Computed values

hexagonal B2NP in P-6m2, #187 by GFN1-xTB (tight binding) (remark: doubtful: it relaxed to a cell whose proportions differ from the given one's by over 8%; without LO-TO splitting) → highest zone-center phonon 1343 cm⁻¹
LiH in P63/mmc by PBEsol (remark: without LO-TO splitting) → highest zone-center phonon 1009 cm⁻¹; vs experiment: LiH (Fm-3m): highest zone-centre phonon = 590.4 cm⁻¹ (zone-centre TO phonon)
SnP3 in R-3m, +1.5% uniaxial strain along [0001] by PET-OMat-S (machine-learned potential) (remark: without LO-TO splitting) → highest zone-center phonon 396 cm⁻¹
cubic Si3N4 by PBE (remark: without LO-TO splitting) → highest zone-center phonon 937 cm⁻¹; vs experiment: Si3N4 (P63/m): highest zone-centre phonon = 1047 cm⁻¹ (Raman)
rhombohedral InGaScAlSe6 in R3, #146 by SevenNet-0 (machine-learned potential) (remark: without LO-TO splitting) → highest zone-center phonon 263 cm⁻¹
hexagonal WMoSe4 in P-6m2, #187, +1% (0001) biaxial strain by rev-vdW-DF2 (remark: without LO-TO splitting) → highest zone-center phonon 340 cm⁻¹
tetragonal InH2F in P4/mmm, #123 by r2SCAN (remark: without LO-TO splitting) → highest zone-center phonon 1685 cm⁻¹
tetragonal InAlSb2 in P-4m2, #115 by LDA (remark: without LO-TO splitting) → highest zone-center phonon 312 cm⁻¹
tetragonal Cd3SnTe4 in P4/mmm, #123 by PBE (remark: without LO-TO splitting) → highest zone-center phonon 116 cm⁻¹
hexagonal HgS in P6_3mc, #186, +0.75% (0001) biaxial strain by PET-MAD-S 1.6 (machine-learned potential) (remark: without LO-TO splitting) → highest zone-center phonon 274 cm⁻¹; vs experiment: unstrained HgS (P3121): highest zone-centre phonon = 342 cm⁻¹ (Raman and infrared spectroscopy)
orthorhombic Al2ScTaO7 in Cmmm, #65 by PBE (remark: without LO-TO splitting) → highest zone-center phonon 911 cm⁻¹
tetragonal NiAg3 in P4/mmm, #123, -0.5% [110] uniaxial strain by MACE-MPA-0 (machine-learned potential) (remark: without LO-TO splitting) → highest zone-center phonon 178 cm⁻¹
cubic CaMgGe in F-43m, #216, under biaxial strain of -3% in the (111) plane, other dimensions fixed by PBEsol (remark: without LO-TO splitting) → highest zone-center phonon 246 cm⁻¹
Ru2Cu in Fm-3m, on the lattice of Al2Cu by PBE (remark: without LO-TO splitting) → highest zone-center phonon 256 cm⁻¹
orthorhombic PbGeO4 in Cmmm, #65 by SevenNet-l3i5+D3(BJ) (machine-learned potential) (remark: without LO-TO splitting) → highest zone-center phonon 677 cm⁻¹
rock-salt CdS by PBE (remark: without LO-TO splitting) → highest zone-center phonon 121 cm⁻¹; vs experiment: CdS (F-43m): highest zone-centre phonon = 246 cm⁻¹ (film, 4.1 nm, 100 K, in situ resonant Raman)